DFT results

When ScGa2 (space group P6/mmm) is calculated with hybrid DFT (HSE06), the volume per atom is 17.5 Å³ per atom. Experimentally, ScGa2 (Imma) has a volume of 18.06 Å³/atom (diffraction).

When cubic RuRh7 (space group Fm-3m, cubic) is calculated with PET-OMAD-S (machine-learned potential), the volume per atom is 13.5 Å³ per atom.

When rhombohedral Pb3SnS4 (space group R-3m, rhombohedral) (-1.2% (0001) biaxial strain) is calculated with HISS, the volume per atom is 25.5 Å³ per atom.

We ran r²SCAN+rVV10 on triclinic LaLu3S8 (space group P1, triclinic) and found that its volume per atom is 22.6 Å³ per atom.

We ran PET-OMAD-S (machine-learned potential) on tetragonal ordered LiMg0.5Hg0.5Bi (space group P-4m2, tetragonal) and found that its volume per atom is 26.1 Å³ per atom.

We ran LAK on rhombohedral CsNCO (space group R3m, rhombohedral) and found that its volume per atom is 26.3 Å³ per atom.

When AuInS2 (space group R-3m) is calculated with DFT (r2SCAN), the volume per atom is 23.8 Å³ per atom.

When tetragonal ordered ZnSn0.5Ge0.5P2 (space group I-4, tetragonal) is calculated with r²SCAN+rVV10, the volume per atom is 21.0 Å³ per atom.

When orthorhombic Ba4AgAu3As2P2 (space group Imm2, orthorhombic) is calculated with PET-OMat-S (machine-learned potential), the volume per atom is 27.5 Å³ per atom.

When K3O4F (space group I4/mmm) is calculated with HSEsol, the volume per atom is 16.6 Å³ per atom.

We ran mBEEF on tetragonal Y3PdCu2 (space group P4/mmm, tetragonal) and found that its volume per atom is 21.2 Å³ per atom.

When alpha-elemental tin is calculated with GFN1-xTB (tight binding), the volume per atom is 34.4 Å³ per atom. Measurements on it find a volume of 34.19 Å³/atom (diffraction).